Calculated properties

compound	space group	case	method	remark	result	measured
WP2	Cmc21	(010) surface, 22.3 Å film	PBEsol	-	density of states within about 0.2 eV of the Fermi level 0.289 states/eV per atom	-
monoclinic ordered Ga2.5Al0.5N2P	Cm	-	rSCAN	-	calculated widest gap near the Fermi level 0.263 eV; calculated gap between filled and empty levels 0.263 eV	-
orthorhombic ordered Mg0.25Zn0.75O(010) surface	Amm2	thickness t = 4.0 Å	PBE	-	work function 5.6 eV	-
rhombohedral Ag1 N1 O3	R3c	-	PBE	doubtful: this method may have relaxed the cell to another structure than the given one	lattice constant a 5.214 Å; lattice constant c 17.70 Å	a = 5.16, c = 16.58 Å (diffraction structure determination)